First-principles data

Fe6Al2C in P4/mmm by GGA-PBEsol -> magnetic moment 1.09 μB/atom
Ir11Ni in P-6m2 by GGA-PBE (remark: without LO-TO splitting) -> highest zone-center phonon 243 cm-1
Hf2N in P42/mnm by r²SCAN -> density 13.47 g/cm³, mean distance to the nearest neighbour 2.220 Å, lattice constant a 5.314 Å, lattice constant c 3.240 Å, mean distance from the Hf site to its 3 nearest neighbours 2.229 Å
CsLaNi4As4 in C2/m by PW91 -> density of states within about 0.2 eV of the Fermi level 0.681 states/eV per atom
CdSnSe2 in P-6m2, at 6 GPa by r2SCAN+rVV10 -> volume 27.1 Å³/atom
NiN in F-43m by PET-OMat-S (machine-learned potential) -> bulk modulus 208 GPa
In5Ga2SbAs6 in R3m by PET-OMAD-S (machine-learned potential) -> formation energy -0.17 eV/atom
trigonal Te in P3121, at 3 GPa by PBE+D3(BJ) -> lattice constant a 4.169 Å, lattice constant c 5.963 Å, density 7.082 g/cm³, mean distance to the nearest neighbour 2.919 Å, shortest distance from Te to its first shell of neighbours 2.919 Å, longest distance from Te to its first shell of neighbours 2.919 Å [experimental value: Te (hexagonal chains, P3121) at ambient pressure: density 6.25 g/cm³ (298 K); Te (trigonal, P3121) at ambient pressure: a = 4.46, c = 5.95 Å]
MnFeGe2 in P21, +1.6% uniaxial strain along [100], other dimensions held by r²SCAN -> density of states within about 0.2 eV of the Fermi level 0.512 states/eV per atom, spin polarisation near the Fermi level -3.18 %, largest spin moment on one atom 2.781 μB
LaNdBi2 in R-3m, -3% biaxial strain in the (0001) plane by GGA-PBE -> magnetic moment 0.79 μB/atom
ordered W0.375Mo0.625N in P-3m1 by GGA-PBE (remark: doubtful: the cells may differ in a second way, such as a distortion that only some of them made, so their differences needn't come from the stated change) -> formation energy -0.34 eV/atom
MnCo2Ge in Fm-3m by GGA-PBEsol -> density of states within about 0.2 eV of the Fermi level 0.311 states/eV per atom, mean Fermi velocity 5.203 10⁵ m/s, spin polarisation near the Fermi level 96.79 %, largest spin moment on one atom 2.996 μB, Drude plasma energy (mean over directions) 4.622 eV, resistivity times mean free path, ρλ (mean over directions) 12.91 10⁻¹⁶ Ω m² [experimental value: ordered moment 3.25 μB (for Mn, XMCD)]
SbB3P4 in R3m, at 3 GPa by GFN1-xTB (tight binding) -> density of states within about 0.2 eV of the Fermi level 0.173 states/eV per atom
Mg14GaSb in P-6m2 by r2SCAN+D4 -> density of states within about 0.4 eV of the Fermi level 0.367 states/eV per atom
Ca2Mg2OF6 in Pmmn, -1% biaxial strain in the (001) plane by GGA-PBEsol -> longest distance from O to its first shell of neighbours 2.224 Å, strain normal to the (001) plane 0.691 %
ordered Mg0.75Zn0.25O in Pm-3m by r²SCAN (remark: doubtful: it includes the strain energy of another functional's geometry) -> formation energy -2.67 eV/atom